Relaxed structures from a DFT study of Br on O's site in MoO3 (Pnma)

They can include metastable forms and reference structures, such as a clean host or a free molecule. Learned potentials proposed many of the starting structures, and made any amorphous part.

A periodic cell (BrMo32O95, charge -1), relaxed in DD-RSH-CAM with forces of up to 0.16 eV/Å left:
128
Lattice="0 7.3568 -7.8071 0 -7.3568 -7.8071 -13.7642 0 0" pbc="T T T"
Mo -5.427 0.919 -14.005
O -3.81 0.919 -13.803
O -5.925 -0.921 -13.696
O -1.288 -0.915 -13.733
O -7.715 0.919 -13.654
O -12.711 0.919 -13.556
O -9.794 -1.015 -13.453
Mo -8.175 -0.936 -13.315
Mo -1.447 -0.924 -12.04
Mo -1.448 2.761 -12.04
O -5.583 -2.752 -11.792
O -3.071 -0.924 -11.825
O -5.611 0.919 -11.795
O -3.071 2.761 -11.824
O -0.956 -2.757 -11.741
O -12.986 -0.894 -11.652
O -0.959 0.919 -11.728
O -12.986 2.732 -11.652
O -10.808 -2.753 -11.602
O -7.951 -0.91 -11.627
O -10.849 0.919 -11.592
O -7.951 2.747 -11.627
Mo -12.43 -2.758 -11.436
Mo -12.467 0.919 -11.328
Mo -5.405 -2.749 -10.102
Mo -5.4 0.919 -10.105
Mo -5.404 4.587 -10.102
O -3.787 -2.757 -9.88
O -3.781 0.919 -9.92
O -3.787 4.595 -9.88
O -5.92 -4.594 -9.792
O -1.313 -4.572 -9.831
O -7.625 -2.734 -9.756
O -5.901 -0.912 -9.779
O -1.273 -0.899 -9.829
O -5.901 2.749 -9.779
O -1.273 2.736 -9.829
O -7.625 4.571 -9.756
O -9.748 -4.443 -9.735
O -12.61 -2.743 -9.699
O -9.796 -0.933 -9.651
O -7.677 0.919 -9.734
O -9.796 2.77 -9.651
O -12.61 4.581 -9.7
O -12.6 0.919 -9.629
Mo -8.149 -4.57 -9.454
Mo -8.181 -0.916 -9.434
Mo -8.181 2.754 -9.434
Mo -1.472 -4.536 -8.146
Mo -1.458 -0.894 -8.14
Mo -1.458 2.732 -8.14
Mo -1.472 6.374 -8.146
O -5.621 -6.438 -7.89
O -3.094 -4.585 -7.908
O -5.599 -2.76 -7.889
O -3.082 -0.869 -7.935
O -5.588 0.919 -7.893
O -3.083 2.706 -7.935
O -5.599 4.597 -7.889
O -3.094 6.422 -7.908
O -0.99 -6.438 -7.846
O -8.021 -4.563 -7.751
O -13.075 -4.54 -7.77
O -1.009 -2.721 -7.827
O -0.939 0.919 -7.803
O -1.009 4.558 -7.827
O -13.075 6.377 -7.77
O -8.021 6.4 -7.751
Br -10.432 -6.438 -7.745
O -10.801 -2.776 -7.678
O -12.967 -0.895 -7.747
O -8.011 -0.928 -7.737
O -12.967 2.733 -7.747
O -8.011 2.766 -7.737
O -10.801 4.614 -7.678
O -10.797 0.919 -7.643
Mo -12.427 -2.749 -7.527
Mo -12.427 4.587 -7.527
Mo -12.772 -6.438 -7.418
Mo -12.422 0.919 -7.441
Mo -5.415 -2.756 -6.199
Mo -5.412 0.919 -6.2
Mo -5.415 4.594 -6.199
O -3.797 -2.753 -5.991
O -3.797 0.919 -5.979
O -3.797 4.59 -5.991
O -5.925 -4.599 -5.889
O -1.289 -4.604 -5.926
O -5.916 -0.918 -5.89
O -1.271 -0.911 -5.929
O -7.68 0.919 -5.862
O -1.271 2.748 -5.929
O -5.916 2.756 -5.89
O -12.618 -2.752 -5.787
O -7.661 -2.752 -5.835
O -12.618 4.589 -5.788
O -7.661 4.589 -5.835
O -9.81 -0.917 -5.702
O -12.591 0.919 -5.735
O -9.81 2.755 -5.702
O -9.795 -4.504 -5.646
Mo -8.175 -4.583 -5.507
Mo -8.187 -0.916 -5.538
Mo -8.187 2.753 -5.538
Mo -1.444 -0.92 -4.242
Mo -1.444 2.757 -4.242
O -5.583 -2.767 -3.985
O -3.069 -0.926 -4.034
O -5.607 0.919 -3.985
O -3.069 2.763 -4.034
O -0.956 -2.763 -3.934
O -7.956 -0.914 -3.853
O -0.976 0.919 -3.916
O -7.956 2.751 -3.853
O -10.808 -2.767 -3.795
O -12.984 -0.905 -3.839
O -12.984 2.742 -3.839
O -10.823 0.919 -3.657
Mo -12.43 -2.761 -3.63
Mo -12.459 0.919 -3.538
Mo -5.425 0.919 -2.295
O -3.808 0.919 -2.081
O -5.92 -0.926 -1.985
O -1.313 -0.947 -2.023
O -9.748 -1.076 -1.928
O -7.69 0.919 -1.935
O -12.713 0.919 -1.848
Mo -8.149 -0.949 -1.647

A periodic cell (BrMo32O95, charge -3), relaxed in DD-RSH-CAM with forces of up to 0.12 eV/Å left:
128
Lattice="0 7.3568 -7.8071 0 -7.3568 -7.8071 -13.7642 0 0" pbc="T T T"
Mo -5.452 0.921 -13.997
O -3.824 0.922 -13.79
O -5.905 -0.92 -13.696
O -1.273 -0.91 -13.739
O -7.684 0.918 -13.597
O -9.83 -1.024 -13.455
O -12.73 0.918 -13.517
Mo -8.204 -0.934 -13.387
Mo -1.465 -0.917 -12.043
Mo -1.469 2.76 -12.038
O -5.581 -2.754 -11.784
O -3.085 -0.924 -11.847
O -5.609 0.921 -11.791
O -3.088 2.767 -11.84
O -0.971 -2.749 -11.733
O -12.974 -0.909 -11.68
O -0.985 0.92 -11.727
O -12.973 2.749 -11.68
O -10.831 -2.759 -11.597
O -7.982 -0.913 -11.631
O -10.834 0.92 -11.578
O -7.983 2.753 -11.633
Mo -12.446 -2.756 -11.403
Mo -12.451 0.92 -11.367
Mo -5.428 -2.747 -10.096
Mo -5.426 0.921 -10.102
Mo -5.427 4.588 -10.095
O -3.802 -2.746 -9.86
O -3.797 0.92 -9.906
O -3.801 4.589 -9.858
O -5.906 -4.592 -9.794
O -1.32 -4.545 -9.833
O -5.887 -0.909 -9.786
O -1.296 -0.895 -9.839
O -1.292 2.734 -9.837
O -5.886 2.751 -9.787
O -9.781 -4.423 -9.745
O -12.632 -2.732 -9.703
O -7.594 -2.738 -9.696
O -9.834 -0.94 -9.666
O -12.643 0.918 -9.675
O -7.649 0.918 -9.683
O -9.836 2.78 -9.671
O -12.626 4.57 -9.703
O -7.594 4.582 -9.697
Mo -8.172 -4.566 -9.522
Mo -8.206 -0.914 -9.514
Mo -8.208 2.755 -9.524
Mo -1.487 -4.54 -8.139
Mo -1.474 -0.891 -8.145
Mo -1.474 2.74 -8.142
Mo -1.468 6.399 -8.134
O -5.624 -6.436 -7.879
O -1.058 -6.424 -7.882
O -3.104 -4.54 -7.902
O -5.591 -2.757 -7.88
O -3.09 -0.851 -7.921
O -5.575 0.92 -7.889
O -3.091 2.697 -7.923
O -5.591 4.599 -7.881
O -3.085 6.38 -7.895
Br -10.448 -6.436 -7.776
O -8.043 -4.569 -7.753
O -13.087 -4.489 -7.808
O -1.025 -2.7 -7.81
O -12.976 -0.906 -7.782
O -8.04 -0.922 -7.75
O -0.932 0.92 -7.799
O -12.97 2.742 -7.782
O -8.04 2.763 -7.755
O -1.019 4.543 -7.813
O -13.076 6.323 -7.811
O -8.043 6.411 -7.751
O -10.838 -2.774 -7.658
O -10.833 0.917 -7.694
O -10.832 4.607 -7.657
Mo -12.456 -2.76 -7.467
Mo -12.447 0.918 -7.452
Mo -12.449 4.594 -7.468
Mo -12.788 -6.439 -7.387
Mo -5.437 -2.754 -6.192
Mo -5.438 0.921 -6.198
Mo -5.436 4.596 -6.193
O -3.811 -2.742 -5.965
O -3.811 4.583 -5.966
O -5.907 -4.595 -5.89
O -1.285 -4.599 -5.928
O -5.902 -0.915 -5.895
O -1.284 -0.899 -5.908
O -3.816 0.921 -5.948
O -1.28 2.741 -5.913
O -5.903 2.757 -5.896
O -12.66 -2.736 -5.754
O -7.63 -2.747 -5.785
O -12.598 0.918 -5.753
O -7.641 0.919 -5.815
O -12.656 4.574 -5.753
O -7.63 4.592 -5.787
O -9.832 -4.489 -5.65
O -9.84 -0.911 -5.72
O -9.841 2.751 -5.725
Mo -8.205 -4.58 -5.589
Mo -8.206 -0.915 -5.611
Mo -8.208 2.757 -5.62
Mo -1.469 -0.92 -4.221
Mo -1.47 2.761 -4.225
O -5.58 -2.761 -3.976
O -3.088 -0.922 -4.015
O -5.602 0.921 -3.973
O -3.089 2.763 -4.025
O -0.972 -2.765 -3.919
O -12.983 -0.912 -3.855
O -7.986 -0.91 -3.864
O -0.985 0.922 -3.896
O -12.984 2.752 -3.854
O -7.987 2.753 -3.869
O -10.831 -2.756 -3.793
Mo -12.445 -2.76 -3.595
O -10.847 0.921 -3.645
Mo -12.476 0.92 -3.524
Mo -5.45 0.92 -2.285
O -1.306 -0.957 -2.02
O -5.905 -0.923 -1.986
O -3.824 0.921 -2.049
O -9.781 -1.092 -1.935
O -12.755 0.919 -1.853
O -7.664 0.919 -1.886
Mo -8.171 -0.949 -1.709

A periodic cell (BrMo32O95, charge -3, net moment 2 μB), relaxed in DD-RSH-CAM with forces of up to 0.16 eV/Å left:
128
Lattice="0 7.3568 -7.8071 0 -7.3568 -7.8071 -13.7642 0 0" pbc="T T T"
Mo -5.453 0.921 -13.996
O -3.828 0.922 -13.785
O -5.916 -0.918 -13.695
O -1.299 -0.925 -13.736
O -12.721 0.921 -13.558
O -7.688 0.918 -13.595
O -9.827 -1.016 -13.473
Mo -8.199 -0.935 -13.38
Mo -1.479 -0.92 -12.003
Mo -1.476 2.762 -12.007
O -0.946 -2.76 -11.759
O -5.583 -2.749 -11.783
O -3.1 -0.922 -11.833
O -5.614 0.92 -11.784
O -0.939 0.923 -11.768
O -3.097 2.763 -11.833
O -12.966 -0.912 -11.674
O -12.963 2.754 -11.674
O -10.844 -2.747 -11.59
O -7.994 -0.913 -11.628
O -10.868 0.92 -11.618
O -7.998 2.753 -11.63
Mo -12.458 -2.756 -11.377
Mo -12.478 0.921 -11.347
Mo -5.428 -2.746 -10.093
Mo -5.426 0.921 -10.094
Mo -5.428 4.587 -10.093
O -3.804 -2.751 -9.86
O -3.799 0.92 -9.9
O -3.804 4.591 -9.861
O -5.911 -4.591 -9.798
O -1.315 -4.572 -9.813
O -9.791 -4.447 -9.761
O -5.891 -0.911 -9.781
O -1.293 -0.894 -9.826
O -1.291 2.732 -9.83
O -5.892 2.751 -9.783
O -12.634 -2.738 -9.681
O -7.609 -2.739 -9.699
O -9.842 -0.926 -9.658
O -12.616 0.92 -9.655
O -7.656 0.917 -9.672
O -9.846 2.768 -9.662
O -12.632 4.58 -9.681
O -7.608 4.585 -9.699
Mo -8.176 -4.567 -9.542
Mo -8.213 -0.911 -9.511
Mo -8.217 2.753 -9.525
Mo -1.503 -4.538 -8.098
Mo -1.481 -0.892 -8.106
Mo -1.48 2.734 -8.111
Mo -1.506 6.381 -8.086
O -5.625 -6.436 -7.879
O -0.972 -6.431 -7.864
O -3.124 -4.574 -7.912
O -5.595 -2.762 -7.88
O -3.101 -0.867 -7.925
O -5.581 0.92 -7.886
O -3.101 2.709 -7.93
O -5.594 4.603 -7.881
O -0.992 4.551 -7.853
O -3.128 6.415 -7.91
Br -10.451 -6.436 -7.776
O -8.053 -4.583 -7.776
O -13.039 -4.524 -7.78
O -0.993 -2.714 -7.847
O -12.947 -0.91 -7.771
O -0.91 0.921 -7.829
O -12.944 2.751 -7.772
O -13.039 6.368 -7.779
O -8.051 6.426 -7.772
O -10.836 -2.782 -7.669
O -8.041 -0.928 -7.743
O -10.821 0.918 -7.677
O -8.042 2.767 -7.748
O -10.836 4.627 -7.669
Mo -12.452 -2.751 -7.464
Mo -12.453 4.594 -7.464
Mo -12.76 -6.436 -7.418
Mo -12.436 0.921 -7.447
Mo -5.437 -2.754 -6.19
Mo -5.437 0.921 -6.193
Mo -5.437 4.595 -6.191
O -3.812 -2.752 -5.967
O -3.815 0.921 -5.953
O -3.812 4.591 -5.968
O -5.918 -4.597 -5.888
O -1.298 -4.589 -5.928
O -5.902 -0.918 -5.895
O -1.286 -0.903 -5.904
O -1.285 2.743 -5.915
O -5.903 2.759 -5.897
O -7.636 -2.754 -5.79
O -12.64 -2.743 -5.766
O -12.596 0.92 -5.752
O -7.651 0.918 -5.815
O -12.641 4.585 -5.767
O -7.636 4.6 -5.793
O -9.83 -4.496 -5.669
O -9.848 -0.918 -5.729
O -9.851 2.759 -5.736
Mo -8.203 -4.58 -5.583
Mo -8.214 -0.916 -5.627
Mo -8.218 2.757 -5.641
Mo -1.473 -0.918 -4.187
Mo -1.471 2.76 -4.2
O -5.584 -2.767 -3.976
O -3.095 -0.923 -4.016
O -5.601 0.921 -3.978
O -3.093 2.765 -4.023
O -0.946 -2.76 -3.947
O -12.96 -0.919 -3.856
O -7.987 -0.919 -3.877
O -0.949 0.923 -3.927
O -12.959 2.761 -3.858
O -7.989 2.762 -3.884
O -10.843 -2.767 -3.783
O -10.842 0.921 -3.674
Mo -12.457 -2.759 -3.569
Mo -12.47 0.921 -3.538
Mo -5.451 0.921 -2.289
O -3.827 0.923 -2.054
O -5.909 -0.924 -1.99
O -1.314 -0.94 -2.001
O -9.788 -1.068 -1.95
O -12.73 0.922 -1.862
O -7.667 0.919 -1.908
Mo -8.174 -0.949 -1.725

A periodic cell (BrMo32O95, charge -2, net moment 1 μB), relaxed in DD-RSH-CAM with forces of up to 0.12 eV/Å left:
128
Lattice="0 7.3568 -7.8071 0 -7.3568 -7.8071 -13.7642 0 0" pbc="T T T"
Mo -5.432 0.919 -14.004
O -3.812 0.919 -13.786
O -5.913 -0.918 -13.696
O -1.296 -0.914 -13.733
O -12.728 0.919 -13.575
O -7.687 0.919 -13.63
O -9.796 -1.021 -13.467
Mo -8.174 -0.936 -13.336
Mo -1.45 -0.924 -12.039
Mo -1.45 2.761 -12.039
O -5.572 -2.746 -11.787
O -3.07 -0.919 -11.814
O -5.606 0.919 -11.785
O -3.07 2.757 -11.814
O -0.962 -2.756 -11.738
O -12.995 -0.892 -11.654
O -0.958 0.919 -11.726
O -12.995 2.73 -11.653
O -10.808 -2.746 -11.601
O -7.968 -0.903 -11.622
O -10.862 0.919 -11.614
O -7.968 2.741 -11.623
Mo -12.427 -2.758 -11.442
Mo -12.474 0.919 -11.329
Mo -5.407 -2.747 -10.097
Mo -5.408 0.919 -10.095
Mo -5.407 4.585 -10.097
O -3.785 -2.753 -9.868
O -3.785 0.919 -9.901
O -3.786 4.59 -9.868
O -5.901 -4.592 -9.799
O -1.314 -4.571 -9.831
O -9.763 -4.454 -9.751
O -5.889 -0.912 -9.777
O -1.275 -0.895 -9.823
O -1.275 2.732 -9.823
O -5.889 2.75 -9.777
O -12.617 -2.738 -9.703
O -7.606 -2.74 -9.726
O -7.652 0.918 -9.676
O -12.616 4.575 -9.702
O -7.606 4.578 -9.725
O -9.813 -0.92 -9.641
O -12.591 0.918 -9.628
O -9.814 2.757 -9.641
Mo -8.156 -4.57 -9.503
Mo -8.191 -0.914 -9.462
Mo -8.192 2.752 -9.463
Mo -1.477 -4.539 -8.144
Mo -1.465 -0.894 -8.134
Mo -1.464 2.732 -8.133
Mo -1.477 6.376 -8.144
O -5.607 -6.438 -7.887
O -0.993 -6.438 -7.852
O -3.096 -4.586 -7.909
O -5.586 -2.764 -7.884
O -3.087 -0.87 -7.931
O -5.58 0.919 -7.884
O -3.087 2.707 -7.93
O -5.586 4.602 -7.884
O -3.096 6.423 -7.909
Br -10.43 -6.438 -7.758
O -8.024 -4.583 -7.779
O -13.075 -4.541 -7.772
O -1.016 -2.721 -7.824
O -0.944 0.919 -7.795
O -1.016 4.559 -7.824
O -13.076 6.379 -7.771
O -8.024 6.42 -7.778
O -10.801 -2.782 -7.683
O -12.969 -0.895 -7.74
O -8.019 -0.938 -7.727
O -12.969 2.732 -7.739
O -8.02 2.775 -7.727
O -10.8 4.619 -7.683
O -10.801 0.918 -7.628
Mo -12.423 -2.752 -7.531
Mo -12.422 4.589 -7.532
Mo -12.76 -6.438 -7.437
Mo -12.424 0.919 -7.436
Mo -5.417 -2.756 -6.195
Mo -5.415 0.919 -6.192
Mo -5.417 4.594 -6.194
O -3.795 -2.759 -5.977
O -3.796 0.919 -5.968
O -3.795 4.597 -5.977
O -5.914 -4.601 -5.889
O -1.296 -4.605 -5.926
O -5.895 -0.921 -5.892
O -1.273 -0.912 -5.924
O -1.273 2.749 -5.924
O -5.895 2.759 -5.892
O -12.619 -2.755 -5.791
O -7.633 -2.767 -5.808
O -7.658 0.918 -5.826
O -12.619 4.592 -5.791
O -7.633 4.605 -5.807
O -9.796 -4.498 -5.66
O -9.827 -0.92 -5.709
O -12.602 0.918 -5.725
O -9.828 2.757 -5.71
Mo -8.199 -0.917 -5.591
Mo -8.199 2.754 -5.593
Mo -8.174 -4.583 -5.53
Mo -1.451 -0.92 -4.235
Mo -1.451 2.757 -4.235
O -5.572 -2.773 -3.979
O -3.073 -0.927 -4.03
O -5.593 0.919 -3.985
O -3.073 2.765 -4.031
O -0.962 -2.763 -3.931
O -7.96 -0.927 -3.873
O -0.982 0.919 -3.912
O -7.96 2.764 -3.874
O -10.807 -2.773 -3.793
O -12.984 -0.908 -3.836
O -12.983 2.745 -3.837
O -10.819 0.918 -3.663
Mo -12.427 -2.761 -3.634
Mo -12.451 0.919 -3.548
Mo -5.428 0.919 -2.295
O -3.808 0.919 -2.071
O -5.9 -0.927 -1.992
O -1.314 -0.949 -2.024
O -9.763 -1.065 -1.942
O -12.717 0.919 -1.856
O -7.662 0.919 -1.937
Mo -8.155 -0.95 -1.694

A periodic cell (BrMo32O95, charge -5), relaxed in DD-RSH-CAM with forces of up to 0.15 eV/Å left:
128
Lattice="0 7.3568 -7.8071 0 -7.3568 -7.8071 -13.7642 0 0" pbc="T T T"
Mo -5.446 0.921 -13.997
O -3.827 0.921 -13.781
O -5.914 -0.916 -13.694
O -1.314 -0.929 -13.724
O -7.683 0.921 -13.605
O -9.816 -1.034 -13.477
O -12.672 0.92 -13.537
Mo -8.195 -0.935 -13.381
Mo -1.479 -0.917 -11.96
Mo -1.479 2.759 -11.959
O -0.94 -2.756 -11.772
O -5.583 -2.741 -11.782
O -3.109 -0.91 -11.813
O -5.616 0.921 -11.777
O -0.924 0.921 -11.789
O -3.11 2.752 -11.813
O -12.96 -0.91 -11.673
O -12.96 2.752 -11.673
O -10.836 -2.742 -11.615
O -7.99 -0.9 -11.628
O -10.841 0.921 -11.612
O -7.991 2.742 -11.628
Mo -12.459 -2.756 -11.408
Mo -12.464 0.921 -11.379
Mo -5.418 -2.746 -10.089
Mo -5.42 0.921 -10.084
Mo -5.418 4.587 -10.089
O -3.799 -2.743 -9.86
O -3.799 0.921 -9.89
O -3.799 4.585 -9.86
O -5.897 -4.59 -9.801
O -1.335 -4.57 -9.815
O -9.78 -4.421 -9.775
O -5.892 -0.909 -9.776
O -1.31 -0.885 -9.818
O -1.311 2.727 -9.818
O -5.892 2.751 -9.777
O -12.624 -2.733 -9.711
O -7.599 -2.74 -9.71
O -9.833 -0.927 -9.653
O -12.616 0.921 -9.682
O -9.833 2.769 -9.653
O -12.624 4.574 -9.71
O -7.599 4.582 -9.71
Mo -8.172 -4.565 -9.553
O -7.658 0.92 -9.648
Mo -8.208 -0.912 -9.516
Mo -8.208 2.753 -9.517
Mo -1.506 -4.553 -8.052
Mo -1.493 -0.896 -8.063
Mo -1.493 2.737 -8.062
Mo -1.505 6.394 -8.052
O -5.621 -6.436 -7.882
O -1.011 -6.436 -7.904
O -3.138 -4.564 -7.894
O -5.59 -2.761 -7.878
O -1.001 -2.703 -7.876
O -3.124 -0.866 -7.911
O -5.588 0.921 -7.878
O -3.124 2.708 -7.911
O -1.001 4.545 -7.875
O -5.59 4.603 -7.878
O -3.137 6.406 -7.894
Br -10.41 -6.436 -7.789
O -8.027 -4.576 -7.798
O -13.07 -4.486 -7.804
O -12.954 -0.907 -7.778
O -0.9 0.921 -7.846
O -12.954 2.748 -7.777
O -13.07 6.328 -7.804
O -8.027 6.418 -7.797
O -10.846 -2.785 -7.678
O -8.031 -0.937 -7.73
O -10.837 0.921 -7.689
O -8.031 2.778 -7.73
O -10.846 4.627 -7.678
Mo -12.47 -2.766 -7.473
Mo -12.461 0.921 -7.459
Mo -12.47 4.607 -7.473
Mo -12.781 -6.436 -7.406
Mo -5.428 -2.754 -6.186
Mo -5.427 0.921 -6.183
Mo -5.428 4.596 -6.186
O -3.809 -2.754 -5.96
O -3.81 0.921 -5.954
O -3.809 4.596 -5.959
O -5.914 -4.599 -5.887
O -1.314 -4.586 -5.917
O -5.894 -0.92 -5.892
O -1.306 -0.9 -5.894
O -1.306 2.741 -5.894
O -5.894 2.761 -5.892
O -7.63 -2.765 -5.791
O -12.647 -2.735 -5.759
O -12.611 0.92 -5.762
O -7.656 0.92 -5.815
O -12.647 4.576 -5.758
O -7.63 4.607 -5.791
O -9.816 -4.481 -5.67
O -9.846 -0.917 -5.735
Mo -8.216 -0.915 -5.651
O -9.847 2.758 -5.735
Mo -8.216 2.757 -5.653
Mo -8.195 -4.58 -5.575
Mo -1.486 -0.921 -4.14
Mo -1.487 2.762 -4.139
O -5.583 -2.774 -3.974
O -0.94 -2.759 -3.966
O -3.118 -0.923 -4.006
O -5.597 0.921 -3.983
O -3.119 2.765 -4.005
O -12.956 -0.913 -3.852
O -7.975 -0.925 -3.89
O -0.941 0.92 -3.942
O -12.956 2.755 -3.852
O -7.975 2.767 -3.891
O -10.836 -2.773 -3.807
O -10.849 0.921 -3.702
Mo -12.459 -2.76 -3.601
Mo -12.482 0.921 -3.537
Mo -5.442 0.921 -2.289
O -3.825 0.921 -2.052
O -9.779 -1.094 -1.966
O -5.897 -0.925 -1.994
O -1.335 -0.946 -2.008
O -12.713 0.92 -1.862
O -7.656 0.92 -1.935
Mo -8.172 -0.951 -1.744

A periodic cell (BrMo32O95, charge -5, net moment 2 μB), relaxed in DD-RSH-CAM with forces of up to 0.11 eV/Å left:
128
Lattice="0 7.3568 -7.8071 0 -7.3568 -7.8071 -13.7642 0 0" pbc="T T T"
Mo -5.447 0.921 -14.006
O -1.355 -0.918 -13.772
O -12.785 0.921 -13.76
O -3.827 0.921 -13.781
O -5.933 -0.9 -13.681
O -7.693 0.921 -13.636
O -9.786 -1.032 -13.485
Mo -8.171 -0.933 -13.303
Mo -1.469 -0.92 -12.058
Mo -1.468 2.762 -12.059
O -5.586 -2.723 -11.782
O -13.003 -0.889 -11.751
O -3.089 -0.892 -11.804
O -10.873 0.921 -11.755
O -5.647 0.921 -11.766
O -0.941 0.921 -11.787
O -3.088 2.734 -11.804
O -0.961 -2.68 -11.73
O -13.003 2.731 -11.75
O -10.839 -2.691 -11.595
O -8.004 -0.871 -11.591
O -8.004 2.712 -11.59
Mo -12.462 -2.748 -11.373
Mo -12.487 0.921 -11.448
Mo -5.428 -2.739 -10.09
Mo -5.474 0.921 -10.069
Mo -5.428 4.581 -10.09
O -1.308 -4.501 -9.912
O -3.809 -2.704 -9.853
O -3.851 0.921 -9.859
O -3.809 4.545 -9.853
O -5.884 -4.599 -9.806
O -9.759 -4.448 -9.802
O -5.921 -0.921 -9.762
O -1.304 -0.8 -9.786
O -1.304 2.642 -9.786
O -5.921 2.763 -9.762
O -7.594 -2.783 -9.725
O -12.622 -2.621 -9.677
O -12.579 0.92 -9.75
O -12.622 4.462 -9.676
O -7.594 4.624 -9.724
O -9.868 -0.901 -9.611
O -7.629 0.921 -9.555
O -9.868 2.743 -9.611
Mo -8.152 -4.573 -9.537
Mo -8.247 -0.915 -9.477
Mo -8.247 2.757 -9.476
Mo -1.564 -4.541 -8.088
Mo -1.459 -0.883 -8.084
Mo -1.459 2.725 -8.083
Mo -1.565 6.382 -8.087
O -1.023 -6.437 -7.999
O -5.622 -6.436 -7.892
O -3.191 -4.563 -7.947
O -5.592 -2.779 -7.871
O -0.981 -2.647 -7.853
O -3.085 -0.855 -7.852
O -5.578 0.921 -7.851
O -3.084 2.697 -7.851
O -0.98 4.489 -7.852
O -5.592 4.62 -7.871
O -3.193 6.406 -7.948
O -8.023 -4.627 -7.826
O -13.068 -4.467 -7.805
O -12.944 -0.88 -7.754
O -12.944 2.721 -7.755
O -13.066 6.309 -7.805
O -8.022 6.469 -7.825
Mo -12.79 -6.436 -7.673
Br -10.39 -6.435 -7.737
O -10.843 -2.795 -7.679
O -10.813 0.921 -7.688
O -0.882 0.921 -7.708
O -10.842 4.636 -7.678
O -8.023 -0.991 -7.617
O -8.023 2.832 -7.617
Mo -12.469 -2.75 -7.473
Mo -12.469 4.592 -7.474
Mo -12.431 0.921 -7.429
Mo -5.426 -2.746 -6.181
Mo -5.414 0.921 -6.163
Mo -5.426 4.588 -6.181
O -1.355 -4.598 -5.964
O -3.807 -2.791 -5.956
O -3.807 4.633 -5.956
O -5.933 -4.616 -5.874
O -5.865 -0.932 -5.879
O -3.797 0.92 -5.946
O -5.864 2.773 -5.879
O -7.637 -2.817 -5.81
O -12.641 -2.739 -5.773
O -1.237 -0.942 -5.774
O -7.683 0.921 -5.833
O -1.236 2.783 -5.774
O -12.641 4.58 -5.773
O -7.637 4.659 -5.81
O -9.786 -4.483 -5.677
O -9.899 -0.905 -5.717
Mo -8.264 -0.909 -5.699
O -12.554 0.921 -5.723
O -9.899 2.746 -5.716
Mo -8.264 2.75 -5.699
Mo -8.17 -4.582 -5.496
Mo -1.508 -0.908 -4.05
Mo -1.507 2.75 -4.05
O -5.586 -2.792 -3.975
O -7.945 -0.962 -3.972
O -3.148 -0.912 -4
O -5.586 0.921 -3.993
O -7.944 2.804 -3.971
O -3.147 2.754 -4.001
O -0.96 -2.835 -3.923
O -0.94 0.92 -3.899
O -10.839 -2.823 -3.788
O -12.922 -0.994 -3.778
O -12.922 2.836 -3.779
O -10.769 0.917 -3.702
Mo -12.462 -2.767 -3.566
Mo -12.397 0.921 -3.623
Mo -5.418 0.921 -2.303
O -1.309 -1.016 -2.105
O -3.802 0.921 -2.068
O -9.759 -1.068 -1.994
O -5.884 -0.917 -1.998
O -7.649 0.92 -2.034
O -12.682 0.922 -1.805
Mo -8.152 -0.942 -1.729
